First-principles data

Within LDA, chalcopyrite ZnGeSb₂ (remark: without LO-TO splitting) is found to have a maximum zone-center phonon frequency (no LO-TO splitting) of 229 cm⁻¹.
Within PBEsol, FeCu₂Ga₄ in I4/mmm, no. 139 (remark: without LO-TO splitting) is found to have a maximum zone-center phonon frequency (no LO-TO splitting) of 292 cm⁻¹.
Ga₃B₄As₇ in R3m, no. 160 was studied in r2SCAN (remark: doubtful), where its electron effective mass m* equals 0.23 m_e.
Cd₂HgSeTe₂ in Cm, no. 8 (applied [001]–[010] shear of +3.38%) was studied in HSE06, where its calculated energy band gap equals 0.81 eV.
Zn2Ga2O5 in R3m (+3% biaxial strain in the (10-10) plane, other dimensions held) was studied in HSE06, where its calculated smallest direct gap equals 2.661 eV and its mean in-plane stress σ∥ (positive = tensile) equals 10.31 GPa.
Within HSE06, K₆Au₄BrCl in I4/mmm, no. 139 is found to have a bulk modulus of 15 GPa.
Ag₇Cu in Fm3̄m, no. 225 was studied in PBEsol, where its lowest optical phonon frequency at Γ (imaginary shown as negative) equals 58.96 cm⁻¹, its electron-phonon coupling strength λ equals 0.146 and its mean free path of electrons at 300 K equals 40.82 nm.
CrMoNi₈ in P4/m, no. 83 was studied in LDA, where its average DOS within approximately ±0.2 eV of the Fermi level equals 1.110 states/eV per atom.
Within r2SCAN, YNiAg in Cmcm, no. 63 is found to have a density of 7.537 g/cm^3, a ⟨dNN⟩ of 2.736 Å, a unit-cell edge length a of 4.168 Å, a lattice parameter b of 9.546 Å, a lattice parameter c of 5.659 Å and a ⟨d⟩ from the Ni site to its 9 NNs of 2.807 Å.
Within PBEsol, YAlO₃ in Imma, no. 74 is found to have a mean high-frequency relative permittivity of 4.266 and a mean long-wavelength refractive index of 2.065. Experiment gives YAlO3 (orthorhombic distorted perovskite (Pbnm), Pnma) an electronic permittivity of 3.7 (single crystal, along c, 300 K, spectroscopic ellipsometry). Experiment gives YAlO3 (orthorhombic, Pnma) a refractive index of 1.938 (single crystal, at 589 nm, birefringent).
Within r2SCAN, TiAgAu in I4mm, no. 107 is found to have a net magnetization of 0.22 μB per atom.
Within HISS, Ca2HfZrP4 in P2/m is found to have a calculated energy band gap of 0.00 eV.